At the DFT-r2SCAN level, trigonal ZnCdCuO3 (P-3m1, No. 164) shows a heat of formation of -1.0 eV/atom.
At the HSE12s level, cubic SnAg7 (Fm-3m, No. 225) (biaxially strained by +1.5% in the (111) plane) shows a DOS within ~0.2 eV of EF of 0.272 states/eV per atom, a strain energy of 3.321 meV/atom and a mean in-plane normal stress in the tension-positive convention of 1.852 GPa.
According to DFT-r2SCAN, orthorhombic Pd2NiNa2Se4 (Fmmm, No. 69) has a heat of formation of -0.6 eV/atom.
At the DFT-r2SCAN level, tetragonal HgTiHf (P4/nmm, No. 129) (at the lattice parameters of HfTiAg) shows a calculated VBM–CBM gap of 0.0 eV.
According to DFT-r2SCAN, tetragonal SnSrCs2Te4 (I-42m, No. 121) (at the lattice parameters of Rb2SrSnTe4) has a calculated VBM–CBM gap of 1.4 eV.
According to rVV10, AsF3 (Cmcm) (remark: doubtful: it relaxed to a cell whose proportions differ from the given one's by over 8%) has an average volume per atom of 14 Å3/atom.
At the DFT-HSE06 level, half-Heusler RhScTe ((001) in-plane biaxial strain of +2.25%, no out-of-plane cell relaxation) shows a calculated VBM–CBM gap of 0.7 eV.
At the LMBJ level, Al3PSb2 (I-4m2) (at 1.5 GPa) shows a calculated direct band gap of 1.427 eV.
Experimentally, Ga2CdSe4 (I-4) has a volume of 25.28 Å³/atom (diffraction). According to DFT (LDA), defect chalcopyrite Ga2CdSe4 has an average volume per atom of 25 Å3/atom.
In the lab, Mn (I-43m) shows a volume of 12.21 Å³/atom (298 K, diffraction). At the DFT (LDA) level, rhombohedral Mn (R-3m, No. 166) shows an average volume per atom of 10 Å3/atom.
At the DFT-r2SCAN level, IrW3O8 (Immm) shows a crystallographic density Dx of 10.85 g/cm3, an avg. NN distance rNN of 1.976 angstrom, a lattice constant a of 5.610 angstrom, a b-axis lattice constant of 6.869 angstrom, a c of 6.923 angstrom and an average nearest-neighbor distance around Ir (CN = 6) of 2.040 angstrom.
At the DFT-PBEsol level, Na3Ag3Sb2 (R-3m) (+2% uniaxial strain along [0001], other dimensions held) shows a strain energy of 1.445 meV/atom and a uniaxial tensile stress (negative in compression) of 0.897 GPa.
At the PET-OMAD-S (machine-learned potential) level, CaAuO2 (C2/m) (on the lattice of SrAuO2) shows a lowest optical phonon frequency at Γ (imaginary shown as negative) of 42.05 cm^-1.
At the DFT-r2SCAN level, monoclinic NbMg2O3 (C2/m, No. 12) shows a crystallographic density Dx of 5.255 g/cm3, an avg. NN distance rNN of 2.069 angstrom, a lattice constant a of 5.234 angstrom, a b-axis lattice constant of 9.506 angstrom, a c of 2.885 angstrom and an angle between the a and c axes of the conventional cell of 123.4 deg.
According to DFT-r2SCAN, Ni4Mn3Cu (Fmm2) has an average nearest-neighbor distance around Mn (CN = 12) of 2.589 angstrom.
According to HISS, cubic W5Ta3 (Im-3m, No. 229) has a DOS within ~0.2 eV of EF of 0.523 states/eV per atom.